First-principles data

Formula & Space group & System & Theory & Formation enthalpy [eV/atom] & experimental value \\
\hline
orthorhombic Cs$_2$MgTe$_2$ & Pnnm & - & r²SCAN+rVV10 & -1.2 & - \\
hexagonal Ta$_2$InC & P6$_3$/mmc & - & r²SCAN & -0.5 & - \\
tetragonal SrLa$_2$Pd$_3$S$_4$ & I$\bar{4}$2d & - & r²SCAN & -1.5 & - \\
orthorhombic InAl$_2$As$_3$ & Pmn2$_1$ & - & r²SCAN+rVV10 & -0.5 & - \\
monoclinic K$_2$ZnZrSe$_3$S & Pm & - & r²SCAN & -1.4 & - \\
orthorhombic LuNi & Pnma & - & r²SCAN & -0.5 & formation enthalpy = -95 kJ/mol (give or take 0.023, by high-temperature direct synthesis calorimetry) \\
trigonal Lu$_2$MgAl$_4$Te$_4$S$_6$ & P$\bar{3}$m1 & - & HSE06+D3 & -1.3 & - \\
orthorhombic silver tantalum molybdenum sulfide AgTaMo2S6 & Cmcm & - & r²SCAN+rVV10 & -0.9 & - \\
orthorhombic KSc$_3$O$_5$ & Cmcm & - & r²SCAN+rVV10 & -3.5 & - \\
π-phase SnSe & - & - & r²SCAN+rVV10 & -0.5 & SnSe (Pnma): formation enthalpy = -88.7 kJ/mol (298.15 K) \\
tetragonal Ba$_2$FeTiO$_6$ & I4/mmm & - & r²SCAN & -2.8 & - \\
triclinic Na$_2$Mg$_3$Fe$_5$O$_{10}$ & P$\bar{1}$ & - & r²SCAN+U+rVV10 & -2.0 & - \\
monoclinic Mo$_2$Re$_3$O$_2$N$_8$H$_5$ & Cm & - & r²SCAN+rVV10 & -0.7 & - \\
tetragonal TiV$_2$Mn$_2$ & I4/mmm & - & r²SCAN & -0.1 & - \\
tetragonal Hf$_2$Sb & P4/nmm & - & GGA-PBEsol & -0.5 & - \\
Mg7Be8Sn16GeP32 & P-4 & - & r²SCANh & -0.3 & - \\
cubic PdSn$_2$ & Fm$\bar{3}$m & - & GGA-PBEsol & -0.4 & PdSn2 (I41/acd): formation enthalpy = -150 kJ/mol, or -0.518 eV per atom (at 300 K, by direct drop calorimetry) \\
cubic Hg$_{26}$SiCS$_{26}$ & F$\bar{4}$3m & treated as non-magnetic & HSEsol & -0.2 & - \\
CuZn2InS4 & I-4 & - & r²SCAN & -0.8 & - \\
triclinic BAs$_3$N & P1 & - & r²SCAN & -0.5 & - \\
orthorhombic DyRuSi$_2$ & Pbcm & - & r²SCAN & -0.9 & - \\
tetragonal TlY(C$_2$O$_4$)$_2$·4H$_2$O & I4$_1$/a & - & r²SCAN+rVV10 & -1.4 & - \\
hexagonal KZr$_2$O$_2$N & P6$_3$/mmc & - & r²SCAN & -2.3 & - \\
cubic Mg$_3$Al & Pm$\bar{3}$m & - & r²SCAN & 0.0 & - \\
Sn3SiO4(PO4)2 & P1 & - & r²SCAN & -2.2 & - \\
V2In2C & P-3m1 & - & r²SCAN & -0.2 & - \\
tetragonal Na$_2$CaBr$_4$ & I4/mmm & - & r²SCAN+rVV10 & -2.0 & - \\
Cr2VMo2O12 & Pbcn & - & r²SCAN & -2.2 & - \\
orthorhombic Ga$_3$SbAs$_2$ & Cmc2$_1$ & - & r²SCAN & -0.3 & - \\
rhombohedral SrCaPb$_2$O$_6$ & R3 & - & r²SCAN & -1.9 & - \\
rhombohedral FeTiN$_2$ & R3m & - & r²SCAN & -1.0 & - \\
tetragonal Ir$_3$Pt$_5$P$_3$ & I4$_1$md & - & r²SCAN & -0.4 & - \\